We ran r²SCAN on cubic MgZr3 in #221 and found that its bulk resistivity at room temperature is 99 μΩ-cm.

We ran r²SCAN on hexagonal Ti2RhPtSi2 in #187 and found that its elastic stiffness c33 is 243.5 GPa, its elastic stiffness c44 is 44.53 GPa, its ν_VRH is 0.351, its polycrystalline P-wave velocity is 5.730 km/s, its transverse wave speed cT in a polycrystalline solid is 2.742 km/s and its Debye temperature ΘD from the average sound velocity is 378.6 K.

When hexagonal ordered Ga0.5Al0.5Se in #187 is calculated with vdW-DF2, the harmonic average of the effective mass of holes over crystal directions is 0.247 m_e, the polycrystalline shear modulus in the Voigt-Reuss-Hill approximation is 14.06 GPa, the E_VRH is 35.45 GPa, the elastic stiffness c11 is 76.97 GPa and the elastic stiffness c12 is 19.82 GPa.

When cubic Mg4SeO3 in #221 is calculated with PBEsol (remark: doubtful: the cell and its end members may not have kept one structure), the ΔE_mix vs. Fm-3m MgO and Fm-3m MgSe is 518.2 meV/atom.

We ran PET-OMAD-S (machine-learned potential) on delta-Pd2Al3 in P-3m1 (at 3 GPa) and found that its frequency of the lowest Γ-point optical mode (negative values denote imaginary frequencies) is 152.4 cm^-1.

When triclinic Al4S4BrClI2 in #1 is calculated with HSE06+D3(BJ) (remark: doubtful), the electron effective mass is 0.51 m_e.

When orthorhombic NbVN2 in #25 (1/1 superlattice) is calculated with HSE06, the heat of formation is -1.2 eV per atom.

We ran r²SCAN on rhombohedral InB3P3Sb in #160 and found that its D_calc is 4.581 g/cm³, its mean distance to the closest neighbouring atom is 2.084 Å, its unit-cell parameter a is 3.548 Å, its unit-cell parameter c is 36.10 Å and its mean bond length between the B site and its 4 nearest neighbours is 2.135 Å.

When rhombohedral boron subphosphide in #166 is calculated with PET-OMAD-S (machine-learned potential), the heat of formation is -0.3 eV per atom. When it is measured, the formation enthalpy is -129.7 kJ/mol (298 K, from white phosphorus; uncertainty up to 25 kcal/mol; assumed Debye temperature used, vapour equilibrium).

When orthorhombic ZrSi2C3 in #44 is calculated with BEEF-vdW, the cell volume per atom is 12 Å³/atom.

We ran PBEsol+DMFT on trigonal Hf2MoSiC4 in #156 (+2.25% [1-100] uniaxial strain, lateral dimensions fixed) and found that its highest long-lived on-site d-electron moment in the paramagnetic (PM) phase is 0.209 Bohr magnetons, its max. instantaneous d moment is 1.738 Bohr magnetons and its mass enhancement m*/m is 1.145.

When hexagonal molybdenum phosphide in #187 ((11-20) plane strained biaxially by +3%) is calculated with PET-OMat-S (machine-learned potential) (remark: without LO-TO splitting), the ω_max(Γ) is 373 cm^-1. In the lab, unstrained MoP (P-6m2) shows a highest zone-centre phonon of 409 cm⁻¹ (single crystal, Raman at room temperature).

We ran PET-MAD-S 1.6+D3(BJ) (machine-learned potential) on monoclinic Fr3HBrCl in #12 and found that its bulk elastic modulus is 12 GPa.

We ran r²SCAN on tetragonal AlB3N4 in #115 (under 6 GPa pressure) (remark: without LO-TO splitting) and found that its ω_max(Γ) is 1202 cm^-1.

When cubic Sc2RuCo in #225 is calculated with PET-OMAD-S (machine-learned potential), the cell volume per atom is 15 Å³/atom.

When orthorhombic Sr2Mg2PdPtSi4 in #21 ((100) plane strained biaxially by +1.5%) is calculated with r2SCAN+SOC, the mean density of states in a window of roughly ±0.2 eV centred on EF is 0.307 states/eV per atom, the strain energy is 4.691 meV/atom and the mean in-plane stress σ∥ (positive = tensile) is 2.520 GPa.

When Cd2GeSn3Se6 in C2/m is calculated with PET-OMAD-S (machine-learned potential) (remark: doubtful: the cell and its end members may not have kept one structure), the ΔE_mix vs. P4/mmm CdSnSe2 and P4/mmm GeSnSe2 is 0.900 meV/atom.

When cubic MgTiRhIn in #216 (in the MgTiRhAl lattice) is calculated with optB88-vdW, the theoretical minimum direct band gap is 1.284 eV.

When tetragonal CdSnZn2Te4 in #82 (+1.5% strain applied along the [001] axis) is calculated with HSE06 (remark: without LO-TO splitting), the ω_max(Γ) is 167 cm^-1.

We ran PBEsol on delafossite LaCuO2 in #166 ((0001) plane strained biaxially by -1.2%) and found that its cell volume per atom is 17 Å³/atom. When unstrained LaCuO2 (R-3m) is measured, the volume is 18.10 Å³/atom (diffraction).

When trigonal Pd2In2Sn in #164 is calculated with PET-MAD-S 1.6 (machine-learned potential) (remark: without LO-TO splitting), the ω_max(Γ) is 161 cm^-1.

When tetragonal HfNbInAl in #99 is calculated with r²SCAN, the heat of formation is -0.3 eV per atom.

We ran optB86b-vdW on orthorhombic ruthenium diboride in #59 ((010) plane strained biaxially by +0.5%) and found that its mean density of states in a window of roughly ±0.2 eV centred on EF is 0.226 states/eV per atom, its strain energy is 0.789 meV/atom and its mean in-plane stress σ∥ (positive = tensile) is 2.981 GPa.

We ran mBEEF on orthorhombic Al3P2As in #44 ((100) plane strained biaxially by +1%) and found that its cell volume per atom is 21 Å³/atom.

We ran PBEsol+DMFT on trigonal Sc3MnPb2 in #164 and found that its theoretical band gap Eg is 0.0 eV.

We ran M06-SX on BaSi2 in P6/mmm (-2% biaxial strain in the (11-20) plane) and found that its mean density of states in a window of roughly ±0.2 eV centred on EF is 0.422 states/eV per atom, its mean carrier speed at the Fermi energy is 8.393 10⁵ m/s, its strain energy is 5.262 meV/atom and its mean in-plane stress σ∥ (positive = tensile) is -1.940 GPa.

When tetragonal Ca4AsTe2Cl in #139 is calculated with PBEsol (remark: without LO-TO splitting), the ω_max(Γ) is 215 cm^-1.

We ran r2SCAN-L on orthorhombic Sc3Ru2Ni in #65 and found that its theoretical band gap Eg is 0.0 eV.

When tetragonal CsRbTe in #131 is calculated with r²SCAN, the cell volume per atom is 56 Å³/atom.

When rhombohedral ordered Ga0.5Al0.5N in #160 (biaxially strained by +2% in the (10-10) plane, cell otherwise fixed) is calculated with r²SCAN (remark: without LO-TO splitting), the ω_max(Γ) is 762 cm^-1.

We ran vdW-DF-cx on orthorhombic ordered Mg0.25Zn0.75O in #65 (-2.4% strain applied along the [100] axis) and found that its strain energy is 3.733 meV/atom and its σ (uniaxial, tension positive) is -5.737 GPa.

When orthorhombic PbGa2Te4 in #66 is calculated with MS0, the harmonic average of the effective mass of holes over crystal directions is 0.443 m_e.